Computed values

compound  symmetry  system  experiment  functional  result
α′-FeCo  -  -  bulk modulus 188 GPa (300 K)  DFT-PBEsol  compression modulus 215 GPa
monoclinic In4Au  C2/m  -1.6% uniaxial strain along [010]  -  DFT-PBEsol  average DOS within approximately ±0.2 eV of the Fermi level 0.399 states/eV per atom; strain-induced change in total energy 0.980 meV per atom; tension-positive uniaxial stress -0.602 GPa
tetragonal WZrTe8  P422  +1.2% biaxial strain in the (001) plane  -  DFT-PBEsol  V/N 29 Å3/atom
monoclinic ordered Ge0.5Si0.5O2  P2_1  -1.5% biaxial strain in the (001) plane  -  rigid-ion Morse (force field)  mean biaxial stress (tension positive) -0.254 GPa
tetragonal SiC3  P-4m2  +3% biaxial strain in the (001) plane  -  TPSS  strain-induced change in total energy 24.69 meV per atom; mean biaxial stress (tension positive) 15.66 GPa
monoclinic ZnPb4S2Te3  Cm  -  -  DFT-PBE  E_f -0.4 eV atom⁻¹
tetragonal ordered Ga0.8Al0.2Bi  I-4  -  -  PET-MAD-S 1.6 (machine-learned potential)  softest optical mode frequency at q = 0 (negative if unstable) 49.33 cm⁻¹
Ni3Si5As  P3m1  -  -  DFT (LDA)  average DOS within approximately ±0.2 eV of the Fermi level 0.238 states/eV per atom